Calculated properties

t-ZrO2; rigid-ion Morse (force field) (remark: doubtful); atomic volume 11.0 Å^3/atom [experimental value: volume 11.13 Å³/atom (diffraction)]
Ti5Nb5Mo2 [C2/m, #12], vanadium substitutional on Nb (next to 2 Mo, 4 Nb and 8 Ti), doped with 20% vanadium; r²SCAN; a-axis length 9.584 angstrom; length of lattice vector b 4.571 angstrom; c-axis lattice parameter 9.824 angstrom; avg. dopant–NN distance (14 neighbors) 2.972 angstrom; change in cell volume per atom -2.381 %
In2GaN3 [C222_1, #20], neutral Ga self-interstitial, 24-atom simulation cell; HSE06; calculated largest gap near EF 0.456 eV; calculated energy gap between occupied and unoccupied states 0.000 eV
Pt3S2Se2Te2 [C2/m, #12], (110) surface plane, slab thickness = 11.0 Å; HSE06 (remark: doubtful: it includes the strain energy of another functional's geometry); surface formation energy 0.84 J/m2
La2FeCoCGe2 [Cm, #8]; PET-OMat-S (machine-learned potential); min. optical phonon freq. at Γ (imag. as negative) 95.96 cm⁻¹
IrNi7 [Fm-3m, #225], Ru substitutional on Ir, 1 of 4 replaced; HISS; D(E) averaged from about 0.4 eV below to about 0.4 eV above EF 0.238 states/eV per atom; spin polarization around the Fermi energy -35.21 %; maximum spin magnetic moment on a single atom 1.685 μ_B
BaPd3Ga4 [P4/mmm, #123]; PBEsol; D(E) averaged from about 0.4 eV below to about 0.4 eV above EF 0.458 states/eV per atom
Ga5PAs3Sb [Imm2, #44], (010) surface plane, slab thickness = 8.1 Å; LDA; surface formation energy 0.79 J/m2
Au3CuGa2 [Pmmn, #59]; PBEsol; atomic volume 16.0 Å^3/atom
Cd4MnS4Se [I-4, #82], (100) surface plane, slab thickness = 9.2 Å; HSE06; valence band maximum below the vacuum level 6.03 eV
Ni3Te2Se4 [C2/m, #12]; LDA (remark: doubtful: it includes the strain energy of another functional's geometry); ΔHf -0.22 eV atom⁻¹
V3MoN4 [P-6m2, #187]; r²SCAN; atomic volume 8.9 Å^3/atom
TiGa3O6 [R3, #146]; PBEsol; net spin moment 0.09 μB per atom
Cs2TaBr2I4 [C2/m, #12], Ba substitutional on Cs, 1 of 8 replaced; r²SCAN; substitution energy E_sub -0.74 eV
InAl2P2Sb [Imm2, #44], (100) surface plane, slab thickness = 12.3 Å; r²SCAN; EA 4.19 eV
chalcopyrite AgInS2 [I-42d], W substituting for In, 1 in 8; vdW-DF-cx; net spin magnetic moment per cell 1.073 μ_B; maximum spin magnetic moment on a single atom 0.671 μ_B
Mg3Ag2Al7 [R-3m], Si substituting for Al (7-fold site), 1 in 28; r²SCAN; avg. dopant–NN distance (7 neighbors) 2.680 angstrom
Cs2CdGeS2O2 [C2, #5]; PBEsol; electron effective mass m* 0.36 mₑ
Sr2Ni4AlGe3 [P-4m2, #115]; HSE06; D(E) averaged from about 0.4 eV below to about 0.4 eV above EF 0.508 states/eV per atom
CsCrVCl6 [P312, #149], (11-20) surface plane, slab thickness = 6.2 Å; HSE06; EA 4.34 eV
Nb2CSi [P6_3/mmc, #194]; PBEsol (remark: without LO-TO splitting); highest phonon wavenumber at q = 0 (without LO–TO splitting) 620 cm⁻¹
La6BiO12 [R-3, #148], F substitutional on O (next to 1 Bi), 1 of 24 replaced; PBEsol; a-axis length 10.40 angstrom; c-axis lattice parameter 9.908 angstrom; average distance from the dopant site to its nearest neighbor 2.387 angstrom; change in cell volume per atom 0.465 %
SrAu2Zn2 [I4/mmm, #139], Cd substitutional on Zn, doped with 25% cadmium; r2SCAN+SOC; D(E) averaged from about 0.4 eV below to about 0.4 eV above EF 0.391 states/eV per atom
Y5ScCu4 [P4/mmm, #123]; PET-OMat-S (machine-learned potential) (remark: without LO-TO splitting); highest phonon wavenumber at q = 0 (without LO–TO splitting) 160 cm⁻¹
TaIrSi [Pnma, #62], (110) surface plane, slab thickness = 8.1 Å; HSE06 (remark: doubtful: it includes the strain energy of another functional's geometry); surface formation energy 3.10 J/m2
Mg9La16Y2 [C2/m, #12], small pair separation; WC (remark: doubtful: it includes the strain energy of another functional's geometry); pair association energy (negative favors association) -0.006 eV
TiCo2NiSi2 [P2_1/m, #11], (010) surface plane, slab thickness = 3.6 Å; r²SCAN; D(E) averaged from about 0.2 eV below to about 0.2 eV above EF 0.849 states/eV per atom
YAuSi [P6_3/mmc, #194], Sn substitutional on Si, 1 of 8 replaced; HSE06; D(E) averaged from about 0.4 eV below to about 0.4 eV above EF 0.338 states/eV per atom
Hf3Rh2NiGa3 [P-62m], (10-10) surface, 18.4 Å film; r²SCAN; surface formation energy 2.20 J/m2
Ca3Pd2 [P4/mbm, #127]; MACE-MPA-0 (machine-learned potential); GH 20.64 GPa; Young's modulus (Voigt–Reuss–Hill average) 53.41 GPa; elastic tensor component C11 68.16 GPa; elastic tensor component C12 32.49 GPa; elastic tensor component C13 33.23 GPa; elastic tensor component C33 55.81 GPa
TaNi3 [R-3m, #166], (0001) surface plane, slab thickness = 12.8 Å; optB88-vdW; D(E) averaged from about 0.2 eV below to about 0.2 eV above EF 0.434 states/eV per atom
Li2Al2Se3S [C2]; BEEF-vdW; electron effective mass m* 0.32 mₑ